Simulation summary

Crystal, Space group, Case, Functional, Remark, Result, measured
tetragonal lanthanum oxyfluoride, -, -, PBEsol, -, cell volume per atom 15.7 A^3/atom, volume = 16.32 Å³/atom (diffraction)
sodium bismuth titanate, C2/m, (100) in-plane biaxial strain of +1%, PBE, -, calculated band gap 2.80 eV, "unstrained Bi0.5Na0.5TiO3 (rhombohedral perovskite, R3c): band gap = 3.3 eV"
zirconia, Pca2_1, +0.75% [001] uniaxial strain, rigid-ion Morse (force field), -, "E_strain 0.854 meV atom⁻¹; uniaxial stress (+ tensile, − compressive) 3.204 GPa", -
GeSi3O8, C2, "+1.6% biaxial strain in the (001) plane, other dimensions held", HSE06, -, calculated band gap 6.90 eV, -
In4NP3, R3m, -2% [1-100] uniaxial strain, PBE, -, unit-cell parameter a 4.010 Å; cell length c 40.05 Å; mass density 4.987 g cm⁻³; average nearest-neighbour interatomic distance 2.418 Å; min. P–1NN distance 2.517 Å; longest P bond length in the first coordination shell 2.580 Å, -
zirconium nickel silicide ZrNiSi2, Pmn2_1, "+1% biaxial strain in (001), no Poisson relaxation", LDA, -, density of states within about 0.2 eV of the Fermi energy 0.285 states/eV per atom, -
Co2InSn, P4mm, at 4 GPa, LDA, -, density of states within about 0.2 eV of the Fermi energy 1.498 states/eV per atom; mean magnitude of the group velocity on the Fermi surface 1.696 10⁵ m/s; spin polarization near the Fermi level -65.93 %; maximum atom-resolved spin moment 0.995 μ_B, -
ordered Mg0.75Zn0.25Se, P3m1, -, r2SCAN, -, formation energy per atom -1.30 eV atom⁻¹, -
ordered NbS1.5Se0.5, P3m1, (0001) in-plane biaxial strain of +2%, LDA, -, density of states within about 0.2 eV of the Fermi energy 0.918 states/eV per atom, -
ruthenium iron silicide RuFe3Si4, R3, "+1% biaxial strain in (0001), no Poisson relaxation", PBE, -, E_strain 3.481 meV atom⁻¹; ⟨σ∥⟩ (tension positive) 4.859 GPa, -
ordered In0.5Al0.5BN2, R3m, -, PET-OMAD-S (machine-learned potential), -, lowest Γ-point phonon frequency excluding acoustic modes (imaginary reported as negative) 95.82 cm^-1, -
Ti3SiO8, P2/m, -, mBJ, -, calculated smallest direct gap 2.516 eV, -
barium aluminum telluride BaAl2Te4, I422, -, SCAN, -, calculated smallest direct gap 2.099 eV, -
niobium platinum silicide NbPtSi, F-43m, -, MACE-MPA-0 (machine-learned potential), -, bulk elastic modulus 184 GPa, -
ordered Sn0.5Si1.5GeC, R3m, -, LDA, -, formation energy per atom 0.18 eV atom⁻¹, -
InScNP, P3m1, "+2.25% biaxial strain in (0001), no Poisson relaxation", HSE06, -, calculated smallest direct gap 1.829 eV, -
lithium cadmium carbide LiCdC12, P6/mmm, -, PBE, doubtful: it relaxed to a cell whose proportions differ from the given one's by over 8%, formation energy per atom -0.07 eV atom⁻¹, -
ordered W0.5Mo0.5Te2, P-6m2, "+1.6% biaxial strain in (0001), no Poisson relaxation", LDA, -, E_strain 6.021 meV atom⁻¹; ⟨σ∥⟩ (tension positive) 2.663 GPa, -
tsumoite (bismuth monotelluride), -, (0001) in-plane biaxial strain of +0.8%, PBE+D3(BJ), -, cell volume per atom 33.9 A^3/atom, unstrained BiTe (P-3m1): volume = 33.94 Å³/atom (diffraction)
cadmium titanium phosphide CdTiP2, R3m, -, LAK, doubtful, directional harmonic mean hole mass ⟨1/mh*⟩⁻¹ 0.733 m_e, -
β-Fe2PO5, -, -0.8% [001] uniaxial strain, r2SCAN, -, cell volume per atom 11.1 A^3/atom, "unstrained Fe2PO5 (I41/amd): volume = 11.08 Å³/atom (293 K, diffraction)"
Pd-Zn-Al compound Pd12ZnAl3, P4/mmm, -, PET-OMat-S (machine-learned potential), -, C44 72.45 GPa; Poisson's ratio from the Hill-averaged bulk and shear moduli 0.389, -
ordered PbTe0.5Se0.25S0.25, Cm, -, PET-OMAD-S (machine-learned potential), -, formation energy per atom -0.27 eV atom⁻¹, -
platinum palladium silicide PtPdSi2, Pmn2_1, -, PBE, -, unit-cell parameter a 3.563 Å; lattice parameter b 5.626 Å; cell length c 6.072 Å; mass density 9.761 g cm⁻³; average nearest-neighbour interatomic distance 2.445 Å, -
ordered W0.25Mo0.75N, C2/m, (001) in-plane biaxial strain of +1.5%, PBE, -, unit-cell parameter a 12.63 Å; lattice parameter b 2.900 Å; cell length c 4.923 Å; mass density 10.63 g cm⁻³; average nearest-neighbour interatomic distance 2.176 Å; min. Mo–1NN distance 2.169 Å, -
Ni4AuCuSn2, R-3m, -, PET-OMat-S (machine-learned potential), -, formation energy per atom -0.12 eV atom⁻¹, -
CdHfAs2O8, I-4m2, "-2.4% biaxial strain in the (001) plane, other dimensions held", CHGNet 0.3.0 (machine-learned potential), -, E_strain 13.24 meV atom⁻¹; ⟨σ∥⟩ (tension positive) -7.677 GPa, -
hexagonal niobium diboride, -, -, PBEsol, -, density of states within about 0.2 eV of the Fermi energy 0.330 states/eV per atom; mean magnitude of the group velocity on the Fermi surface 8.349 10⁵ m/s, -
stannite copper manganese tin selenide, -, +5.4% shear deformation between [001] and [100], SevenNet-0 (machine-learned potential), -, E_strain 3.922 meV atom⁻¹; shear stress 0.955 GPa, -
strontium yttrium nickel oxide Sr2Y2Ni4O11, Cmmm, -, PBE+U, -, maximum atom-resolved spin moment 1.370 μ_B, -
Fe-Co compound Fe7Co, Im-3m, -, PBE, -, magnetic moment per atom 2.18 μB per atom, -
gallium aluminum arsenide Ga2Al5As7, C2, "C2-type order, 48% pairs of dissimilar atoms", MACE-MPA-0+D3(BJ) (machine-learned potential), without LO-TO splitting, highest Γ-point phonon frequency 346 cm^-1, -